First-principles data

formula, symmetry, system, method, remark, result, experiment
ZnSnO2, P2_1/m, under 9 GPa, PBE+D3(BJ), -, volume 13 Å³ per atom, -
FeAs2, Pnnm, -, PBE, doubtful: the gap is so narrow that the bands may be inverted, hole mass (harmonic mean over directions) 0.631 m_e, -
InGa3O6, Cm, -, HSE06@PBE, -, calculated band gap 3.6 eV, "In0.5Ga1.5O3 (alloy, monoclinic beta-Ga2O3 type (dominant), C2/m): band gap 4.55 eV (film)"
ordered Hf0.5Zr0.5O2, C2/m, -, PBE, -, shortest distance from Zr to another atom 2.203 Å, -
MgZnAl4O8, F-43m, -, PBE, -, lattice constant a 8.172 Å; density 3.963 g/cm³; mean distance to the nearest neighbour 1.939 Å; shortest distance from Mg to its first shell of neighbours 1.962 Å; longest distance from Mg to its first shell of neighbours 1.962 Å, -
ordered In0.5Ga0.5N, Pmn2_1, "ε_[010] = +2%, uniaxial", r2SCAN+D3(BJ), -, calculated smallest direct gap 0.573 eV, "In0.5Ga0.5N (alloy, wurtzite, P63mc): band gap 1.75 eV (film, 295 K, optical absorption)"
monoclinic zirconia, P2_1/c, -, PBEsol, -, density 5.856 g/cm³; mean distance to the nearest neighbour 2.084 Å; lattice constant a 5.131 Å; lattice constant b 5.215 Å; lattice constant c 5.297 Å; β of the conventional cell 99.59 °, "density 5.68 g/cm³ (α, monoclinic, 293 K), a = 5.148, b = 5.203, c = 5.316 Å (on the paper's own axes)"
defect chalcopyrite cadmium gallium telluride, -, ε_biax = +2.4% in the (001) plane, CHGNet 0.3.0 (machine-learned potential), -, volume 34 Å³ per atom, unstrained CdGa2Te4 (I-4): volume 31.32 Å³/atom (diffraction)
ordered PbS0.5Se0.5, -, "nanosheet, in-plane strain: +0.5%, biaxial", PBE, doubtful, electron effective mass 0.16 electron masses, -
CrBr2 (chromium(II) bromide), C2/m, under 3 GPa, rVV10, not the ground state, calculated band gap 0.0 eV, -
Sc2TlBi3, P-6m2, -, PBE, -, density of states within about 0.2 eV of the Fermi level 0.678 states/eV per atom, -
Ti2SiGe, Pmmm, +1.2% biaxial strain in the (100) plane, PBE, -, longest distance from Si to its first shell of neighbours 2.957 Å; strain normal to the (100) plane -1.043 %, -
Ge2MnSe4, -, nanosheet, rev-vdW-DF2, -, magnetic moment 0.4 μB per atom, -
Mg4HfSiO8, F-43m, -, PBEsol, -, formation energy -2.9 eV per atom, -
LaLuSc2O6, R3, -, PBE, -, calculated band gap 4.2 eV, -
CsCl-type PtMn, -, -, MACE-MPA-0 (machine-learned potential), not the ground state, formation energy -0.4 eV per atom, -